First-principles data

Calculations on orthorhombic KInTe₂O₆ (Pnma, orthorhombic) with r2SCAN+D3 yield a unit-cell parameter a of 13.237 Å, a cell parameter along the b axis of 5.849 Å and a unit-cell parameter c of 8.146 Å. In experiments on it, a = 13.304, b = 5.834, c = 8.251 Å (298 K, diffraction, on the paper's own axes).
With SCAN, we obtain for marcasite-type OsSb₂ a unit-cell parameter a of 5.925 Å, a cell parameter along the b axis of 6.682 Å and a unit-cell parameter c of 3.233 Å. In experiments on it, a = 5.938, b = 6.696, c = 3.204 Å (298 K, diffraction, on the paper's own axes).
With BEEF-vdW, we obtain for CdMoTeO6 (P-421m) a unit-cell parameter a of 5.368 Å and a unit-cell parameter c of 9.623 Å. When it is measured, a = 5.284, c = 9.059 Å (powder X-ray diffraction).
With rev-vdW-DF2, we obtain for 1T-TiSe2 (P-3m1) a unit-cell parameter a of 3.519 Å and a unit-cell parameter c of 6.000 Å. In experiments on it, a = 3.54 Å.
With PBE, we obtain for rhombohedral AsI₃ (R3̄, rhombohedral) (remark: it relaxed far from the starting structure) a unit-cell parameter a of 7.309 Å and a unit-cell parameter c of 22.645 Å. When it is measured, a = 7.193, c = 21.372 Å.
With LDA, we obtain for monoclinic ZnAs₂ a unit-cell parameter a of 9.123 Å, a cell parameter along the b axis of 7.575 Å, a unit-cell parameter c of 7.898 Å and a lattice parameter β of 102.52 °. In the lab, it shows a = 9.287, b = 7.691, c = 8.01 Å (X-ray diffraction, on the paper's own axes).
Calculations on monoclinic CrSrO₄ with LAK yield a unit-cell parameter a of 6.780 Å, a cell parameter along the b axis of 7.417 Å, a unit-cell parameter c of 8.633 Å and a lattice parameter β of 126.77 °. Experimentally, CrSrO4 (P21/c) has a = 7.065, b = 7.376, c = 6.741 Å (monazite-type, P21/n setting, powder XRD, on the paper's own axes).
Calculations on Cs2HgSn3Se8 (P212121) with r2SCAN0 yield a unit-cell parameter a of 8.030 Å, a cell parameter along the b axis of 13.144 Å and a unit-cell parameter c of 18.678 Å. In the lab, it shows a = 7.92, b = 12.666, c = 18.538 Å (293 K, diffraction, on the paper's own axes).
With vdW-DF3-opt2, we obtain for tetragonal KO₂ (I4/mmm, tetragonal) a unit-cell parameter a of 3.845 Å and a unit-cell parameter c of 6.621 Å. In experiments on it, a = 5.7 Å (tI6).
With optB86b-vdW, we obtain for InAgCs₂Cl₆ double perovskite a unit-cell parameter a of 10.460 Å. In experiments on it, a = 10.481 Å (cubic double perovskite (elpasolite), powder XRD).
Calculations on triclinic Na₂Be₄B₄O₁₁ (P1, triclinic) with vdW-DF2 yield a unit-cell parameter a of 8.969 Å, a cell parameter along the b axis of 12.915 Å, a unit-cell parameter c of 15.454 Å, an α of 90.01 °, a lattice parameter β of 89.98 ° and a γ of 69.62 °.
With r2SCAN0, we obtain for monoclinic CsSbS₂ (P2₁/c, monoclinic) a unit-cell parameter a of 7.946 Å, a cell parameter along the b axis of 9.910 Å, a unit-cell parameter c of 7.012 Å and a lattice parameter β of 99.70 °. Experiment gives it a = 7.715, c = 7.059 Å (structure determination, on the paper's own axes).
With optB86b-vdW, we obtain for hexagonal Be (P6₃/mmc, hexagonal) a unit-cell parameter a of 2.265 Å and a unit-cell parameter c of 3.555 Å. In the lab, Be (P63/mmc) shows a = 2.285, c = 3.581 Å (hcp, 291 K).
With BEEF-vdW, we obtain for orthorhombic HgYCsSe₃ (Cmcm, orthorhombic) a unit-cell parameter a of 4.335 Å, a cell parameter along the b axis of 16.470 Å and a unit-cell parameter c of 11.257 Å. Measurements on it find a = 4.223, b = 15.839, c = 10.997 Å (153 K, diffraction, on the paper's own axes).
With optB86b-vdW, we obtain for CaF2-type CoSi₂ a unit-cell parameter a of 5.345 Å. Measurements on it find a = 5.37 Å (CaF2 type).
Calculations on KSb5S8 (Pc) with BLYP (remark: it relaxed far from the starting structure) yield a unit-cell parameter a of 9.869 Å, a cell parameter along the b axis of 20.852 Å, a unit-cell parameter c of 13.906 Å and a lattice parameter β of 137.50 °.
With RPBE, we obtain for rutile MgF₂ a unit-cell parameter a of 4.779 Å and a unit-cell parameter c of 3.134 Å. In the lab, it shows a = 4.621, c = 3.053 Å.
With HSEsol, we obtain for sigma-phase AlTa₂ a unit-cell parameter a of 9.854 Å and a unit-cell parameter c of 5.151 Å. When it is measured, a = 9.828, c = 5.232 Å (Nb2Al type).
With revPBE, we obtain for skutterudite CoP₃ a unit-cell parameter a of 7.757 Å. As measured, it has a = 7.707 Å (skutterudite, 298 K).
Calculations on orthorhombic SbSBr (Pnma, orthorhombic) with vdW-DF2 yield a unit-cell parameter a of 8.765 Å, a cell parameter along the b axis of 4.137 Å and a unit-cell parameter c of 10.202 Å. In experiments on it, a = 8.178, b = 3.934, c = 9.7 Å (diffraction, on the paper's own axes).
With HSE06, we obtain for hexagonal CuLa₃GeSe₇ (P6₃, hexagonal) a unit-cell parameter a of 10.772 Å and a unit-cell parameter c of 6.162 Å. Experiment gives it a = 10.62 Å (hexagonal).
With rev-vdW-DF2, we obtain for Cs2SnI6 (Fm-3m) a unit-cell parameter a of 11.618 Å. In experiments on it, a = 11.653 Å (powder, diffraction).
Calculations on full-Heusler VRu₂Si with AM05 yield a unit-cell parameter a of 5.860 Å.
Calculations on TmPt3 (Pm-3m) with HSEsol yield a unit-cell parameter a of 4.011 Å. In experiments on TmPt3 (Pm-3m), a = 4.042 Å (ordered Cu3Au type).
With revPBE+D3, we obtain for Yb (Fm-3m) a unit-cell parameter a of 5.094 Å. In the lab, it shows a = 5.46 Å (fcc, 298 K).
With vdW-DF-cx, we obtain for layered monoclinic GeS₂ a unit-cell parameter a of 6.713 Å, a cell parameter along the b axis of 16.125 Å, a unit-cell parameter c of 11.387 Å and a lattice parameter β of 90.73 °. Experiment gives it a = 6.695, b = 16.037, c = 11.423 Å (monoclinic layered, single crystal, 300 K, single-crystal X-ray diffraction, on the paper's own axes).
Calculations on orthorhombic CsGeB₃O₇ (Pna2₁, orthorhombic) with revTPSS yield a unit-cell parameter a of 9.682 Å, a cell parameter along the b axis of 10.047 Å and a unit-cell parameter c of 7.059 Å. In experiments on CsGeB3O7 (Pna21), a = 9.542, b = 9.823, c = 7.009 Å (293 K, diffraction, on the paper's own axes).
With PBE0, we obtain for monoclinic Pb₅S₂I₆ (C2/m, monoclinic) a unit-cell parameter a of 14.930 Å, a cell parameter along the b axis of 4.487 Å, a unit-cell parameter c of 14.908 Å and a lattice parameter β of 98.79 °. In experiments on it, a = 14.338, b = 4.437, c = 14.552 Å (single crystal, single-crystal X-ray diffraction, on the paper's own axes).
Calculations on tetragonal K₂CeP₂O₈ (I4₁/amd, tetragonal) with AM05 yield a unit-cell parameter a of 6.867 Å and a unit-cell parameter c of 17.827 Å. As measured, K2CeP2O8 (I41/amd) has a = 7.032, c = 16.68 Å (diffraction).
With rVV10, we obtain for zabuyelite (Li2CO3) (C2/c) a unit-cell parameter a of 8.386 Å, a cell parameter along the b axis of 4.991 Å, a unit-cell parameter c of 6.141 Å and a lattice parameter β of 114.63 °. In the lab, Li2CO3 (C2/c) shows a = 8.345, b = 4.975, c = 6.16 Å (4 K, neutron powder diffraction, on the paper's own axes).
With r2SCAN+D4, we obtain for wurtz-stannite CdCu₂SiS₄ a unit-cell parameter a of 7.579 Å, a cell parameter along the b axis of 6.411 Å and a unit-cell parameter c of 6.216 Å. In the lab, it shows a = 7.609, b = 6.481, c = 6.249 Å (single crystal, 296 K, single-crystal XRD, on the paper's own axes).
With PBE+D3, we obtain for GdRh (Pm-3m) a unit-cell parameter a of 3.413 Å. In experiments on it, a = 3.443 Å (CsCl type).